Calculations on Sr2GaAl3 (space group Pmm2) with r²SCAN yield a mean Bader atomic volume of strontium of 21.5 Å^3, a mean Bader atomic volume of gallium of 38.4 Å^3 and a mean Bader atomic volume of aluminum of 27.9 Å^3.
With r²SCAN, we obtain for Zn3In2Ga4 (space group Fmmm) an electric field gradient (EFG) Vzz at indium nuclei of 4.53 ×10²¹ V/m², a ηQ(In) of 0.24, an absolute value of the nuclear quadrupole coupling constant of indium of 84.6 MHz, a highest ν_NQR(In) of 14.0 MHz, an electric field gradient (EFG) Vzz at gallium nuclei of -4.18 ×10²¹ V/m² and a ηQ(Ga) of 0.70.
With r²SCAN+rVV10, we obtain for KAgZrTe3 (space group P21/m) an average volume per atom of 30.6 Å³ per atom.
With r²SCAN, we obtain for Hf3Co (space group Imm2) an average volume per atom of 19.2 Å³ per atom.
Calculations on LaMg11Ni (space group C2/m) with r²SCAN yield an imaginary part of the interband dielectric function at 0.5 eV of 115, an imaginary part of the interband dielectric function at 0.75 eV of 60, an imaginary part of the interband dielectric function at 1 eV of 43, an imaginary part of the interband dielectric function at 1.25 eV of 39, an imaginary part of the interband dielectric function at 1.5 eV of 35 and an imaginary part of the interband dielectric function at 2 eV of 19.
Calculations on CsNbB2O6 (space group Pmn2_1) with r²SCAN yield an electron density-of-states effective mass of 1.1 m_0, a NC (300 K) of 2.9e+19 cm⁻³, an energy distance from the lowest conduction band to the next of 0.22 eV, a hole effective mass of 2.4 m_0, a m*_DOS,h of 4.5 m_0 and an effective density of states in the valence band at room temperature of 2.4e+20 cm⁻³.
With r²SCAN + spin-orbit coupling, we obtain for C10H16ClCuN4S2 (space group C2/c) a valence-band spin splitting Δv of 0.00 meV, a valence-band linear Rashba/Dresselhaus spin-splitting coefficient of 0.00 eV Å, a conduction-electron spin splitting of 0.00 meV and a spin-splitting parameter α of the conduction band of 0.00 eV Å.
With r²SCAN+rVV10, we obtain for K2MgNp2S6 (space group C2/m) a mean Bader atomic volume of potassium of 21.8 Å^3, a mean Bader atomic volume of magnesium of 6.1 Å^3, a mean Bader atomic volume of neptunium of 19.0 Å^3 and a mean Bader atomic volume of sulfur of 33.6 Å^3.
Calculations on CsSn2Br5 (space group I4/mcm) with r²SCAN+rVV10 shifted to the HSE06 gap yield a static index of refraction (electronic only) of 2.18, an ε_inf of 4.74, a refractive index n (λ = 589 nm) of 2.30, a static electronic birefringence of 0.088, a birefringence Δn at 589 nm of 0.134 and a νd of 12.
With HSE, we obtain for TlPbInCl6 (space group P312) a calculated E_gap of 4.00 eV.
With r²SCAN, we obtain for V3Co3Pt2 (space group Pmmm) an ε1 at 633 nm of 4.9 and an ε2 at 633 nm of 34.
With r²SCAN, we obtain for C15 HfNi2 (space group Fd-3m) an electric field gradient (EFG) Vzz at hafnium nuclei of 0.00 ×10²¹ V/m², an electric field gradient (EFG) Vzz at nickel nuclei of -2.05 ×10²¹ V/m², a ηQ(Ni) of 0.00, an absolute value of the nuclear quadrupole coupling constant of nickel of 8.04 MHz and a highest ν_NQR(Ni) of 4.02 MHz.
With r²SCAN+U, we obtain for AcBiCr2O6 (space group R3) an electron mass m* in the basal (ab) plane of 0.70 m_0 and an electron effective mass along c of 0.30 m_0.
With r²SCAN+rVV10 shifted to the HSE06 gap, we obtain for (C8H12N2)(C2H2O4) (space group P-1) a static index of refraction (electronic only) of 1.70, an ε_inf of 2.88, a refractive index n (λ = 589 nm) of 1.73, a static electronic birefringence of 0.247, a birefringence Δn at 589 nm of 0.286 and a νd of 27.
With r²SCAN, we obtain for the 99Ru Mössbauer resonance in Ta3Ru (space group Immm) a Ru Mössbauer shift δ (w.r.t. Ru metal) of 0.01 mm/s, a Ru quadrupole coupling constant of 0.59 mm/s, an electric field gradient (EFG) Vzz at ruthenium nuclei of 7.67 ×10²¹ V/m² and a ηQ(Ru) of 0.24.
Calculations on CaNb2O6 (space group Pbcn) with r²SCAN yield a C44 of 55.3 GPa, a C55 of 73.0 GPa and a C66 of 46.3 GPa.
Calculations on argyrodite Cu8SiS6 with HSE yield a calculated minimum vertical gap between the valence and conduction bands of 1.99 eV and a calculated band gap including spin-orbit coupling of 1.97 eV. As measured, Cu8SiS6 (phase matching PDF 00-039-1198, Pmn21) has a band gap of 1.84 eV (film, photoluminescence).
With r²SCAN, we obtain for LaNb2O6Cl (space group Pnma) a formation energy from the elements of -3.09 eV atom⁻¹.
With r²SCAN+rVV10, we obtain for Rb3Sc3SnSe8 (space group R-3m) an average Rb Bader charge of 0.80 e, an average Sc Bader charge of 1.83 e, an average Sn Bader charge of 1.39 e and an average Se Bader charge of -1.16 e.
Calculations on KZnGaF6 (space group Imma) with r²SCAN + spin-orbit coupling yield a valence-band spin splitting Δv of 0.00 meV, a valence-band linear Rashba/Dresselhaus spin-splitting coefficient of 0.00 eV Å, a conduction-electron spin splitting of 0.00 meV and a spin-splitting parameter α of the conduction band of 0.00 eV Å.
Calculations on MoRu5 (space group Cm) with r²SCAN yield a C44 of 174 GPa, a C55 of 197 GPa, a C66 of 179 GPa, a C15 of -24.0 GPa, a C25 of 6.0 GPa and a C35 of -5.8 GPa.
With r²SCAN, we obtain for Fr2HgF6 (space group Fm-3m) an average Fr Bader charge of 0.96 e, an average Hg Bader charge of 1.76 e and an average F Bader charge of -0.61 e.
Calculations on K7SrY2B15O30 (space group R32) with r²SCAN yield an electric field gradient (EFG) Vzz at strontium nuclei of -12.5 ×10²¹ V/m², a ηQ(Sr) of 0.00, an absolute value of the nuclear quadrupole coupling constant of strontium of 92.4 MHz, a highest ν_NQR(Sr) of 15.4 MHz, an electric field gradient (EFG) Vzz at yttrium nuclei of -3.83 ×10²¹ V/m² and a ηQ(Y) of 0.00.
With r²SCAN, we obtain for Zr2Ni2In (space group Cmmm) a Fermi-level DOS projected onto Zr 4d orbitals (per eV per Zr atom) of 0.84, a Fermi-level DOS projected onto Ni 3d orbitals (per eV per Ni atom) of 0.33, a Fermi-level DOS projected onto In 5s orbitals (per eV per In atom) of 0.041 and a Fermi-level DOS projected onto In 5p orbitals (per eV per In atom) of 0.37.